## orthorhombic InLaO$_{3}$ in Pnma, #62, -0.75% uniaxial deformation along [100]
DFT (PBEsol) results
mean atomic volume: 13.9 Å³ per atom
measured: unstrained InLaO3 (Pnma): volume = 13.97 Å³/atom (295 K, diffraction)

## cesium yttrium tin chloride CsYSnCl$_{6}$ in P312, #149, ε$_{biax}$ = -2.25% in the (0001) plane, all other strains zero
r²SCAN+SOC results
calculated VBM–CBM gap: 4.10 eV

## Ga$_{2}$Si$_{2}$O$_{7}$ in Fd-3m, #227, using the In$_{2}$Si$_{2}$O$_{7}$ cell parameters
DFT (r2SCAN) results
softest optical mode frequency at q = 0 (negative if unstable): -157.0 cm-1

## AgCu2SbTe4 in I-42m
SevenNet-l3i5 (machine-learned potential) results
c$_{44}$: 13.41 GPa
polycrystalline Poisson's ratio ν (Hill average): 0.384
v$_{L}$ (polycrystal): 3.125 km s⁻¹
transverse sound velocity v$_{t}$ of the polycrystalline aggregate: 1.357 km s⁻¹
θ$_{D}$ from the mean sound velocity: 146.2 K

## MgGeO3 in Pmma
r²SCAN+D3(BJ) results
effective mass of electrons: 0.34 mₑ

## lanthanum copper iridium phosphide LaCuIrP$_{2}$ in I-4m2, #119
DFT (PBEsol) results
bulk modulus B$_{0}$: 130 GPa

## Sm$_{6}$ZnCu$_{2}$Al$_{3}$ intermetallic in Cmmm, #65
PET-OMat-S (machine-learned potential) results
mean atomic volume: 23.9 Å³ per atom

## Mn2W in C2/m
SevenNet-l3i5 (machine-learned potential) results
softest optical mode frequency at q = 0 (negative if unstable): 86.82 cm-1

## DyIrSi3 in I4mm, +2% uniaxial strain along [100]
DFT (r2SCAN) results
remark: doubtful: the cells may be in different spin or electronic states, so their differences needn't come from the stated change
mean atomic volume: 17.3 Å³ per atom

## calcium chromium oxide Ca$_{2}$CrO$_{4}$ in I4/mmm, #139
DFT-LDA results
near-Fermi-level density of states (DOS, window half-width ≈ 0.2 eV): 0.321 states/eV per atom
spin polarisation of the electronic states near the Fermi level: 84.30 %
largest local spin magnetic moment μ$_{spin}$: 1.477 μB

## tetrataenite (FeNi), +2.4% [001]/[100] shear strain
r²SCAN+SOC results
near-Fermi-level density of states (DOS, window half-width ≈ 0.2 eV): 0.636 states/eV per atom
largest local spin magnetic moment μ$_{spin}$: 2.923 μB
maximum absolute m$_{orb}$ over all atomic sites: 0.043 μB
measured: unstrained FeNi (alloy, Fm-3m): ordered moment = 2.6 μB (for Fe, neutron diffuse scattering)

## magnesium cadmium mercury selenide MgCd$_{2}$HgSe$_{4}$ in Amm2, #38
DFT (PBEsol) results
hole effective mass m$_{h}$* harmonically averaged over directions: 0.134 mₑ
Hill shear modulus: 14.84 GPa
Young's modulus E in the Hill approximation: 40.54 GPa
polycrystalline Poisson's ratio ν (Hill average): 0.366
v$_{L}$ (polycrystal): 3.504 km s⁻¹

## K2AcLuSe4 in P2/m
r²SCAN+SOC results
heat of formation: -2.01 eV per atom

## calcium magnesium hydride CaMg$_{2}$H$_{6}$ in P4/mmm, #123, under biaxial strain of +2.4% in the (110) plane
hybrid DFT (HSE06) results
calculated minimum direct band gap: 3.471 eV

## SrMgCu$_{2}$ intermetallic in R-3m, #166
hybrid DFT (HSE06) results
softest optical mode frequency at q = 0 (negative if unstable): 79.17 cm-1

## Sr$_{2}$As$_{2}$O$_{2}$S$_{3}$ in C2/m, #12
DFT (r2SCAN) results
heat of formation: -1.62 eV per atom

## Ca3InO in Pm-3m
hybrid DFT (HSE06) results
near-Fermi-level density of states (DOS, window half-width ≈ 0.2 eV): 0.509 states/eV per atom

## ordered Na$_{0.8}$K$_{0.2}$I in Immm, #71
evGW0@r²SCAN results
calculated VBM–CBM gap: 6.15 eV

## In6GaAlP8 in R3m
PET-OMAD-S (machine-learned potential) results
softest optical mode frequency at q = 0 (negative if unstable): 28.42 cm-1
mean κ$_{lat}$ (T = 300 K): 25.74 W/(m K)
lattice contribution to the thermal conductivity normal to the c axis at 300 K: 29.32 W/(m K)
κ$_{L}$,c(300 K): 18.58 W/(m K)
Tr(κ$_{L}$)/3 at 300 K with zero isotopic mass variance: 25.92 W/(m K)

## lithium scandium nickel silicide LiScNiSi in F-43m, #216
mBEEF results
calculated VBM–CBM gap: 0.75 eV

## lead magnesium selenide Pb$_{4}$MgSe$_{5}$ in R-3m, #166
DFT (PBEsol) results
hole effective mass m$_{h}$* harmonically averaged over directions: 0.140 mₑ

## WSCl4 in P-1, at 1.5 GPa
r²SCAN+D3(BJ) results
d$_{max}$ from S to its first coordination shell: 2.080 angstrom
change in cell volume: -9.067 %

## In4Al2NSbAs4 in Pm, +1.5% uniaxial strain along [100]
DFT (PBEsol) results
remark: without LO-TO splitting
ω$_{max}$(Γ): 484 cm-1

## calcium lanthanum tin oxide CaLa$_{2}$SnO$_{6}$ in R3, #146
MACE-MPA-0 (machine-learned potential) results
Hill shear modulus: 50.91 GPa
Young's modulus E in the Hill approximation: 130.2 GPa
c$_{11}$: 199.6 GPa
c$_{12}$: 95.20 GPa
c$_{13}$: 55.25 GPa
c$_{33}$: 118.3 GPa